Computed values

GGA-PBEsol run on BaGe₇P₁₂ (No. 148), (0001) biaxial strain, ε = +2% finished: cell volume per atom = 21.8 Å³/atom
GGA-PBEsol run on WCrCo₆ (No. 25) (remark: doubtful) finished: cell volume per atom = 10.7 Å³/atom
rev-vdW-DF2 run on rhombohedral tungsten(IV) sulfide finished: cell volume per atom = 18.0 Å³/atom [lab value: volume = 17.74 Å³/atom (diffraction)]
WC run on MoW₆ (No. 12), at 3 GPa finished: cell volume per atom = 15.6 Å³/atom
GGA-PBEsol run on MgZn₅S₄Te₂ (No. 146) finished: cell volume per atom = 22.6 Å³/atom
r²SCAN run on Cu₃CS₄ (No. 121), -0.5% uniaxial strain parallel to [001] finished: cell volume per atom = 15.3 Å³/atom
r²SCAN run on Al₄NP₂Sb (No. 156) finished: cell volume per atom = 19.7 Å³/atom
LAK run on ScInAl2O6 (P-3m1) finished: cell volume per atom = 10.8 Å³/atom
r²SCAN run on TaNi₃ (No. 221) finished: cell volume per atom = 12.2 Å³/atom [lab value: TaNi3 (Pmmn): volume = 12.22 Å³/atom (diffraction)]
MACE-MPA-0 (machine-learned potential) run on Ir₃Pt₄Cu (No. 123) finished: cell volume per atom = 14.7 Å³/atom
optPBE-vdW run on C₂H₆Cd (No. 14), at 4 GPa finished: cell volume per atom = 8.7 Å³/atom [lab value: C2H6Cd (P21/c) at ambient pressure: volume = 11.16 Å³/atom (150 K, diffraction)]
EAM (force field) run on Ti₃Pd₅ (No. 123), -2.4% uniaxial strain parallel to [100] finished: cell volume per atom = 16.4 Å³/atom